{"compound": "trigonal AlMoN₂", "space_group": "P-3m1", "system": "at 3 GPa", "method": "DFT-PBE", "V/N [Å3/atom]": 9.2}
{"compound": "Pb2SeTe", "space_group": "R3m", "method": "DFT-PBEsol", "V/N [Å3/atom]": 39.8}
{"compound": "YMg4In", "space_group": "F-43m", "method": "DFT (LDA)", "V/N [Å3/atom]": 23.3}
{"compound": "orthorhombic AsBC₂", "space_group": "Pmm2", "system": "(100) biaxial strain, ε = +1%", "method": "PET-MAD-S 1.6 (machine-learned potential)", "V/N [Å3/atom]": 9.2}
{"compound": "orthorhombic ordered In₀.₈Al₀.₂P₀.₄Sb₀.₆", "space_group": "Imm2", "method": "DFT (LDA)", "V/N [Å3/atom]": 29.1}
{"compound": "hexagonal Ge₂Sb₂Te₅", "system": "(0001) biaxial strain, ε = -1.6%", "method": "DFT (LDA)", "V/N [Å3/atom]": 28.4}
{"compound": "Pt5Co4Pd", "space_group": "P4/m", "method": "MACE-MPA-0 (machine-learned potential)", "V/N [Å3/atom]": 14.2}
{"compound": "cubic ordered Al₀.₇₅In₀.₂₅As", "space_group": "P-43m", "method": "SevenNet-l3i5 (machine-learned potential)", "V/N [Å3/atom]": 25.1}
{"compound": "simple cubic Si", "system": "(111) biaxial strain, ε = +1%", "method": "PET-OMAD-S (machine-learned potential)", "V/N [Å3/atom]": 15.9, "experimental value": "unstrained Si (Fd-3m): volume = 20.02 Å³/atom (diffraction)"}
{"compound": "rhombohedral As₂B₅NP₂", "space_group": "R3m", "method": "CHGNet 0.3.0 (machine-learned potential)", "V/N [Å3/atom]": 11.5}
{"compound": "tetragonal ordered InP₀.₅As₀.₅", "space_group": "I-42d", "method": "DFT-PBE", "V/N [Å3/atom]": 28.0}
{"compound": "rhombohedral PbSe₂Sn", "space_group": "R-3m", "method": "DFT-PBE", "V/N [Å3/atom]": 28.9}
{"compound": "Pt4GeSi3", "space_group": "Pmc21", "system": "-2% uniaxial strain along [010]", "method": "DFT-r2SCAN", "V/N [Å3/atom]": 15.4}
{"compound": "orthorhombic ordered TaW₀.₅Mo₀.₅C₂", "space_group": "Amm2", "system": "(010) biaxial strain, ε = -1.5%", "method": "DFT-PBEsol", "V/N [Å3/atom]": 10.5}
{"compound": "cubic CuMg₃O₄", "space_group": "Pm-3m", "method": "PET-OMat-S (machine-learned potential)", "V/N [Å3/atom]": 9.6}
{"compound": "tetragonal WSi2", "space_group": "I4/mmm", "method": "LAK", "V/N [Å3/atom]": 13.5, "experimental value": "volume = 13.48 Å³/atom (diffraction)"}
{"compound": "orthorhombic ordered Cd₀.₈Zn₀.₂Te", "space_group": "Imm2", "system": "(001) biaxial strain, ε = -1.5%", "method": "CHGNet 0.3.0+D3(BJ) (machine-learned potential)", "V/N [Å3/atom]": 33.2}
{"compound": "CsCl-type RuSi", "space_group": "Pm-3m", "method": "DFT-r2SCAN", "V/N [Å3/atom]": 12.4}
{"compound": "monoclinic CoNiSi₄Zr₂", "space_group": "Pm", "system": "(001) biaxial strain, ε = +0.75%", "method": "CHGNet 0.3.0 (machine-learned potential)", "V/N [Å3/atom]": 15.0}
{"compound": "rutile NiF2", "space_group": "P42/mnm", "method": "DFT-PBE", "remark": "not the ground state", "V/N [Å3/atom]": 11.6, "experimental value": "volume = 11.11 Å³/atom (diffraction)"}
{"compound": "L10 AgAu", "space_group": "P4/mmm", "system": "-3% [100] uniaxial strain", "method": "MACE-MPA-0 (machine-learned potential)", "V/N [Å3/atom]": 17.8}
{"compound": "trigonal Cd₃S₄Se₂Zn₃", "space_group": "P3m1", "system": "(0001) biaxial strain, ε = -1%", "method": "Stillinger-Weber (force field)", "V/N [Å3/atom]": 22.9}
{"compound": "orthorhombic ordered AgIn₀.₅Ga₀.₅Te₂", "space_group": "Fmm2", "system": "+1.2% [010] uniaxial strain", "method": "DFT (LDA)", "V/N [Å3/atom]": 30.6}
{"compound": "tetragonal I₂PRb₅", "space_group": "P4/mmm", "system": "at 0.5 GPa", "method": "PBE+D3(BJ)", "V/N [Å3/atom]": 51.7}
{"compound": "tetragonal BaHf₃O₉Sr₂", "space_group": "P4/mmm", "method": "DFT-PBE", "V/N [Å3/atom]": 14.3}
{"compound": "HfZr4C2N3", "space_group": "R-3m", "system": "+3.6% uniaxial strain along [0001]", "method": "DFT-PBE", "V/N [Å3/atom]": 12.7}
{"compound": "orthorhombic ordered W₀.₇₅Mo₀.₂₅S₂", "space_group": "Pmm2", "method": "PBE+D3(BJ)", "V/N [Å3/atom]": 17.4}
{"compound": "Hf3N4", "space_group": "I-43d", "method": "DFT-PBEsol", "V/N [Å3/atom]": 15.3}
{"compound": "tetragonal BaO₃Ti", "space_group": "I4/m", "system": "(001) biaxial strain, ε = +1%", "method": "DFT-r2SCAN", "V/N [Å3/atom]": 15.5, "experimental value": "unstrained BaO3Ti (R3m): volume = 12.83 Å³/atom (diffraction)"}
{"compound": "WC-type MoN", "space_group": "P-6m2", "system": "+3% biaxial strain in the (0001) plane", "method": "PET-OMat-S (machine-learned potential)", "V/N [Å3/atom]": 10.5, "experimental value": "unstrained MoN (P63mc): volume = 10.01 Å³/atom (diffraction)"}
{"compound": "double perovskite Cs2AgInF6", "space_group": "Fm-3m", "system": "-1.5% uniaxial strain along [001]", "method": "DFT-r2SCAN", "V/N [Å3/atom]": 18.5}
{"compound": "trigonal Ge₃P₄", "space_group": "P31c", "method": "SevenNet-l3i5 (machine-learned potential)", "V/N [Å3/atom]": 22.2}